Calculations on Ga2AlAs3 (P-4m2) (P-4m2 atomic arrangement with 44% mixed pairs) with DFT (PBE) (remark: doubtful: it includes the strain energy of another functional's geometry) yield a heat of formation of -0.39 eV atom⁻¹.
Calculations on Ni7Al2Ge2 (P-6m2) with AM05 yield a heat of formation of -0.39 eV atom⁻¹.
Calculations on GaIn2NAs2 (I-4m2) with PBE+D4 yield a heat of formation of -0.04 eV atom⁻¹.
When Pt3Al (P4/mbm) is measured, the formation enthalpy is -280 kJ/mol (quoted from the de Boer 1988 and Pretorius 1991 compilations). With DFT (PBE), we obtain for cubic Pt3Al a heat of formation of -0.68 eV atom⁻¹.
With DFT (r2SCAN), we obtain for VCo4Ni3Si4 (Pm) (remark: doubtful: it includes the strain energy of another functional's geometry) a heat of formation of -0.35 eV atom⁻¹.
Calculations on AgFeVO4 (Imma) with PBE+U yield a heat of formation of -1.67 eV atom⁻¹.
Calculations on Sc2InN3 (C2/m) with DFT (PBEsol) yield a heat of formation of -1.29 eV atom⁻¹.
Calculations on MgZnSe2 (R3m) with DFT (PBEsol) yield a heat of formation of -0.92 eV atom⁻¹.
Calculations on ordered Cd0.5Hg0.5S0.5Se0.5 (Pmm2) with DFT (r2SCAN) yield a heat of formation of -0.49 eV atom⁻¹.
With PET-OMat-S (machine-learned potential), we obtain for stannite-type Cu2CdSnTe4 a heat of formation of -0.23 eV atom⁻¹.
With DFT (PBE), we obtain for ordered ZnS0.5Se0.5 (P3m1) a heat of formation of -0.75 eV atom⁻¹.
Calculations on NbW2Ga6 (C222) with PET-MAD-S 1.6 (machine-learned potential) yield a heat of formation of -0.02 eV atom⁻¹.
Calculations on ScB5P6 (Amm2) with optB88-vdW (remark: doubtful: it includes the strain energy of another functional's geometry) yield a heat of formation of 0.12 eV atom⁻¹.
Calculations on ordered Mg0.4Zn0.6S0.6Se0.4 (R3m) with MACE-MPA-0+D3(BJ) (machine-learned potential) yield a heat of formation of -1.00 eV atom⁻¹.
With DFT (PBEsol), we obtain for ordered Hg0.25Mg0.75S0.75Se0.25 (P3m1) a heat of formation of -1.05 eV atom⁻¹.
With DFT (PBEsol), we obtain for LaSc2RuO6 (R3) a heat of formation of -2.75 eV atom⁻¹.